DFT results

Q: What does LDA give for lithium indium oxide (LiInO2) (No. 166) (remark: without LO-TO splitting)?
A: The highest zone-center phonon frequency is 832 cm-1.

Q: What does PBEsol give for Ca4SnTe5 (I4/mmm) (at 1.5 GPa)?
A: The calculated band gap is 0.60 eV.

Task: estimate the MACE-MPA-0 (machine-learned potential) result for Sn3Si4C5 (No. 156).
Answer: volume 14.8 Å³/atom

Task: estimate the PBEsol result for vanadium palladium telluride (VPd5Te) (No. 123).
Answer: net magnetic moment 0.00 μB/atom

Task: estimate the PBEsol result for NiO (Fm-3m) (-0.8% biaxial strain in the (001) plane) (remark: not the ground state; doubtful; without LO-TO splitting).
Answer: highest zone-center phonon frequency 365 cm-1
In the lab, NiO (Fm-3m) shows a highest zone-centre phonon of 399 cm⁻¹ (at room temperature, by infrared reflectivity, on a single crystal).

Q: What does CHGNet 0.3.0 (machine-learned potential) give for hexagonal C40 TiSi2 (at p = 4.5 GPa)?
A: The volume is 13.7 Å³/atom.
In the lab, TiSi2 (Fddd) at ambient pressure shows a volume of 14.14 Å³/atom (diffraction).

Q: What does r2SCAN+SOC give for holmium indium selenide (HoInSe2) (No. 166)?
A: The density of states within about 0.2 eV of the Fermi level is 0.579 states/eV per atom, the largest spin moment on one atom is 3.700 μB and the largest orbital moment on one atom, in size is 1.012 μB.

Q: What does HSE06 give for WIr2Co intermetallic (No. 40)?
A: The calculated band gap is 0.00 eV.

Task: estimate the r2SCAN+rVV10 result for Ba2VInAl2S8 (No. 111) (at the lattice parameters of Sr2VInAl2S8).
Answer: largest spin moment on one atom 1.764 μB

Task: estimate the HSE06 result for lead tin selenide (Pb3SnSe4) (No. 139).
Answer: calculated smallest direct gap 0.192 eV

Task: estimate the HSE06 result for Fe5Zn intermetallic (No. 65) (remark: doubtful).
Answer: formation energy 0.00 eV/atom

Q: What does PBEsol give for TiInBr6 (R-3)?
A: The bulk modulus is 24 GPa.

Task: estimate the LDA result for AsNS2F6 (No. 12).
Answer: calculated band gap 2.59 eV

Q: What does r2SCAN0 give for SiH4 (No. 15) (at p = 2 GPa)?
A: The calculated band gap is 7.50 eV.

Q: What does HSE06 give for Mg2Hg4Se4TeS (No. 8) (remark: doubtful: it includes the strain energy of another functional's geometry)?
A: The formation energy is -0.63 eV/atom.

Q: What does r²SCAN give for In2NP (P4/nmm) (at 2 GPa)?
A: The lattice constant a is 4.170 Å, the lattice constant c is 8.118 Å, the density is 6.461 g/cm³, the mean distance to the nearest neighbour is 2.282 Å and the mean distance from the In site to its first shell of neighbours is 2.206 Å.